Simulation summary

V₂O₅ in P1̄
functional: evGW0@r2SCAN
calculated bandgap: 4.18 eV
experiment: V2O5 (phase not stated): optical gap = 2.2 eV (undoped)

Ag₂Te in Cmcm
functional: HSEsol
calculated bandgap: 0.85 eV
experiment: Ag2Te (α, monoclinic, P21/c): band gap = 0.1 eV

w-BN, +1.12% shear strain between [1-100] and [11-20]
functional: WC
calculated bandgap: 4.99 eV
experiment: unstrained BN (phase not stated): band gap = 6.4 eV (300 K, indirect)

HfTiGeSi3 in C2
functional: r²SCAN
calculated bandgap: 0.00 eV

ordered Mg₀.₂₅Zn₀.₇₅Se₀.₇₅Te₀.₂₅ in P3m1
functional: evGW0@r2SCAN
calculated bandgap: 1.99 eV

Pb₂MgSe₂Te in Immm
functional: HSE
calculated bandgap: 0.65 eV

ZnGePAs in R3m
functional: OFR2
calculated bandgap: 0.00 eV

montroydite (HgO)
functional: HSE06+D3(BJ)
calculated bandgap: 2.61 eV
experiment: band gap = 2.19 eV (powder, photoconductivity)

BaSF in C2/m
functional: HSEsol+SOC
calculated bandgap: 3.58 eV
experiment: band gap = 2.7 eV (optical reflectance)

BaLaGa₂O₆ in Fm3̄m
functional: HSE
calculated bandgap: 0.00 eV

Sr₂PdPtBi₂ in Pc
functional: HSE
calculated bandgap: 0.00 eV

cinnabar (HgS), -1.5% biaxial strain in the (10-10) plane
functional: DD-r2SCANH
calculated bandgap: 2.24 eV
experiment: unstrained HgS (P3221): band gap = 2.0 eV

Ca₃YLu₂Co₆ in Cmmm
functional: HSE12
calculated bandgap: 0.00 eV

Mg₃NSb in Pm3̄m, at 2 GPa
functional: HSE
calculated bandgap: 1.45 eV
experiment: Mg3NSb (Pm-3m): smallest direct gap = 1.3 eV (film, 295 K, optical absorption onset)

ordered W₂.₅Mo₀.₅Si in P4̄m2, on the lattice of V5MoSi2
functional: r2SCAN+SOC
calculated bandgap: 0.00 eV

CsInS₂ in I4/mcm
functional: HSE
calculated bandgap: 3.24 eV